Calculated properties

Within r²SCAN+D3(BJ), C22H8S6 (space group P-1) (at 0.5 GPa) is found to have a volume of 11.5 Å³/atom. Experimentally, C22H8S6 (P-1) at ambient pressure has a volume of 12.17 Å³/atom (298 K, diffraction).
Within DFT (r2SCAN), CdMnOS (space group Pmmn, #59) (↑↑↓↓) is found to have a magnetic moment of 0.00 μB/atom.
Cu₂InAlS₂Se₂ (space group P1, #1) (external pressure of 6 GPa) was studied in hybrid DFT (HSE06), where its electron effective mass equals 0.19 m_e.
Within DFT (r2SCAN), hexagonal close-packed Ni is found to have a transverse speed of sound in a polycrystal of 3.115 km/s and an elastic Debye temperature of 472.9 K. When Ni (Fm-3m) is measured, the transverse speed of sound is 3078 m/s (293 K, unmagnetised, hard). When Ni (fcc, Fm-3m) is measured, the Debye temperature is 375 K.
Au2AgSn4 (space group R-3m) was studied in rMS-RPBEl, where its density of states within about 0.2 eV of the Fermi level equals 0.396 states/eV per atom.
Within PET-OMat-S (machine-learned potential), Mn₃Pd₄In (space group I4/mmm, #139) (remark: not the ground state) is found to have a lowest optical phonon at the zone centre (negative if imaginary) of 98.40 cm⁻¹.
Ta₂WMo₆ (space group C2/m, #12) (+2% [001] uniaxial strain) was studied in GAM, where its density of states within about 0.2 eV of the Fermi level equals 0.459 states/eV per atom.
AuRuNiSi3 (space group Pm) was studied in rev-vdW-DF2, where its density of states within about 0.4 eV of the Fermi level equals 0.330 states/eV per atom.